Cu2ZnI4 (P-42m), neutral native Cu interstitial (Cu_i), 28-atom cell / RS-DDH / calculated widest gap near the Fermi level 1.447 eV / calculated gap between filled and empty levels 0.867 eV / net spin moment of the cell 1 μB / largest spin moment on one atom 0.161 μB; vs observed: Cu2ZnI4 (I-42m): band gap = 3.1 eV (film, optical absorption)
TaMn3 (P3m1), substitutional Pb on the Ta site (Pb_Ta) (next to 13 Mn and 3 Ta), 1 in 9 / DFT-PBEsol (remark: not the ground state; doubtful) / lattice constant a 4.698 Å / lattice constant c 7.772 Å / mean distance from the doped site to its 16 nearest neighbours 2.832 Å / change in volume per atom 0.667 %
W6SeS3 (Amm2) / rev-vdW-DF2 (remark: doubtful: it includes the strain energy of another functional's geometry) / energy of mixing from W3S2 and W3Se2 in the I4/mmm structure 2.940 meV/atom
MgPb2S2Se (10-10) surface (P-3m1), 14.0 Å film / r2SCAN+rVV10 / electron affinity 4.02 eV
Hf4CN3 (P-3m1) / DFT-PBEsol / density of states within about 0.2 eV of the Fermi level 0.242 states/eV per atom
Zr2InGa2 (P4/mbm), Al substituting for Ga, 1 in 12 / DFT (LDA) (remark: doubtful: it includes the strain energy of another functional's geometry) / substitution energy 0.39 eV
Sr4Au3Bi (I4/mmm), neutral Sr-site vacancy (V_Sr), 32-atom cell / DFT-r2SCAN / largest shift of a host atom 0.974 Å
Fe5Pd7 (C2/m) / DFT-r2SCAN / shortest distance between two atoms 2.544 Å
Mg2CdZn3S6 (Cm), substitutional Cl on the S site (Cl_S) (next to 2 Cd and 2 Zn), 1 in 12 / DFT-HSE06 / calculated gap between filled and empty levels 0.000 eV
Ti2CoGa3 (10-10) surface (P63/mmc), 8.7 Å film / r2SCAN+rVV10 / calculated band gap 0.00 eV
ZrSe2 (P-6m2), sheet, 3 layers / HSE03 / calculated smallest direct gap 1.598 eV; vs observed: bulk ZrSe2 (P-3m1): smallest direct gap = 1.61 eV
TaC (P-62m) / rSCAN / density of states within about 0.4 eV of the Fermi level 0.514 states/eV per atom